Compound  Symmetry  System  Method  Remark  Result  observed
Zn3SSe2  P3m1  under uniaxial strain of +1% in the [1-100] direction  GGA-PBEsol  without LO-TO splitting  maximum zone-center phonon frequency (no LO-TO splitting) 307 cm-1  -
ordered Ba0.5Ca0.5BiSb  Cm  -  PET-OMAD-S (machine-learned potential)  -  ΔE_f -0.54 eV per atom  -
NaNiV2O7  P2/c  -  PBE+U  -  cell parameter a 8.450 Å; cell length b 4.924 Å; lattice parameter c 6.930 Å; angle β between the conventional lattice vectors a and c 113.7 deg  -
WNbSi2  Pmc21  -  GGA-PBEsol  -  DOS within ~0.2 eV of E_F 0.666 states/eV per atom  -
ordered TiSi0.5Ge0.5  Pmmm  under biaxial strain of +1% in the (001) plane  LDA  doubtful  energy difference ΔE with respect to the unstrained lattice 2.161 meV/atom  -
alarsite (AlAsO4)  -  under uniaxial strain of +0.8% in the [0001] direction  PET-OMat-S (machine-learned potential)  -  V/N 14.7 Å³ per atom  unstrained AlAsO4 (P3121): volume = 13.61 Å³/atom (173 K, diffraction)
ordered Ta0.5Nb0.5Co2  F-43m  under uniaxial strain of -0.8% in the [001] direction  PET-OMat-S (machine-learned potential)  -  energy difference ΔE with respect to the unstrained lattice 0.656 meV/atom; axial stress under uniaxial loading (tensile positive) -2.064 GPa  -
CsKTeCl6  F-43m  under biaxial strain of +1.5% in the (111) plane  vdW-DF-C09  -  V/N 28.4 Å³ per atom  -
RuCoNiAl6  P3m1  -  r²SCAN  -  DOS within ~0.2 eV of E_F 0.495 states/eV per atom  -
HgZnTe2  P-4m2  -  GGA-PBE  -  cell parameter a 4.524 Å; lattice parameter c 6.455 Å; crystallographic density D_x 6.550 g/cm^3; average nearest-neighbor distance ⟨d_NN⟩ 2.741 Å; minimum distance from Hg to its nearest neighbors 2.862 Å; longest Hg–X distance (X = first-shell neighbor) 2.862 Å  -
MnRhNiPb  F-43m  -  GGA-PBE  -  ΔE_f 0.06 eV per atom  -
TiW  Pm-3m  +2.4% [111] uniaxial strain, lateral dimensions fixed  RPBE  -  DOS within ~0.2 eV of E_F 1.777 states/eV per atom; average Fermi velocity 4.196 10⁵ m/s; energy difference ΔE with respect to the unstrained lattice 6.796 meV/atom; axial stress under uniaxial loading (tensile positive) 5.843 GPa  -
SnGe  F-43m  -  PET-MAD-S 1.6 (machine-learned potential)  -  total energy with respect to the P2 structure -264.9 meV/atom  -
TaNb3S8  P2/m  -  SevenNet-0 (machine-learned potential)  -  lowest Γ-point phonon frequency excluding acoustic modes (imaginary reported as negative) -79.82 cm-1  -
GaAl2B2As5  Imm2  -3% uniaxial strain along [100], other dimensions held  r²SCAN  -  CBM effective mass 0.36 m_e  -
Sn3S2Se4  P-3m1  33% unlike-species pairs, P-3m1 ordering  TPSS  doubtful: it includes the strain energy of another functional's geometry  ΔE_f -0.41 eV per atom  -
Hf3SiO4  Imm2  -  LDA  -  theoretical VBM–CBM gap 0.00 eV  -
MoSSe  P63mc  under biaxial strain of +2.25% in the (0001) plane  LDA  -  V/N 18.7 Å³ per atom  -
Bi2Se2Te  -  sheet  GGA-PBE  -  average in-plane Young's modulus Y_2D 53.99 N/m  -
Al3As2Sb  P3m1  -0.5% biaxial strain in the (0001) plane  WC  -  harmonic average of the effective mass of holes over crystal directions 0.311 m_e  -
LaY5Al2O12  Cm  sheared by +1.12% between the [001] and [010] axes  r²SCAN  -  CBM effective mass 0.57 m_e  -
FeSi-type RuSi  P213  -1.5% biaxial strain in the (001) plane  r²SCAN  -  theoretical E_g^dir 0.381 eV  unstrained RuSi (P213): band gap = 0.26 eV (electrical transport)
wurtzite MgTe  P63mc  under biaxial strain of +0.75% in the (0001) plane  GGA-PBE  without LO-TO splitting  maximum zone-center phonon frequency (no LO-TO splitting) 251 cm-1  -
NiAg  R-3m  +1.5% uniaxial strain along [0001]  GGA-PBEsol  -  average Fermi velocity 3.082 10⁵ m/s; energy difference ΔE with respect to the unstrained lattice 1.935 meV/atom; axial stress under uniaxial loading (tensile positive) 3.171 GPa  -
MnSO4  Cmcm  opposite spins on successive (001) layers  GGA-PBE  doubtful: it includes the strain energy of another functional's geometry  energy difference ΔE with respect to the ferromagnetically initialised state -17.10 meV per Mn atom  -
zinc-blende HgSe  F-43m  +1.2% biaxial strain in the (001) plane  r²SCAN  -  crystallographic density D_x 7.779 g/cm^3; average nearest-neighbor distance ⟨d_NN⟩ 2.687 Å; minimum distance from Se to its nearest neighbors 2.687 Å; longest Se–X distance (X = first-shell neighbor) 2.687 Å; lattice strain perpendicular to the (001) planes -1.871 %  unstrained HgSe (tiemannite, F-43m): density = 8.3 g/cm³
BaCoF4  Cmc21  -  r²SCAN  -  longest Ba–X distance (X = first-shell neighbor) 2.821 Å  -
ordered GaSe0.75S0.25  P-6m2  -  PBE+D3(BJ)  -  average nearest-neighbor distance ⟨d_NN⟩ 2.435 Å; cell parameter a 3.727 Å; Ga-site bond length averaged over the 4 nearest neighbours 2.443 Å  -
ordered Ga0.75Al0.25N  Cmmm  in the Sc3AlN4 lattice  GGA-PBE  without LO-TO splitting  maximum zone-center phonon frequency (no LO-TO splitting) 517 cm-1  -
Hf5Al2C3  R-3m  under biaxial strain of -3.6% in the (0001) plane  GGA-PBE  -  lattice strain perpendicular to the (0001) planes 1.937 %  -
RuIr3Ni2Si3  P3m1  under uniaxial strain of -3% in the [0001] direction  GGA-PBEsol  -  DOS within ~0.2 eV of E_F 0.694 states/eV per atom; energy difference ΔE with respect to the unstrained lattice 6.251 meV/atom; axial stress under uniaxial loading (tensile positive) -4.283 GPa  -
Zn2In2O5  P63/mmc  -  GGA-PBE  doubtful  average high-frequency dielectric constant 5.522; directionally averaged long-wavelength refractive index 2.350  Zn2In2O5 (phase not stated): refractive index = 2.4 (film, approximate value)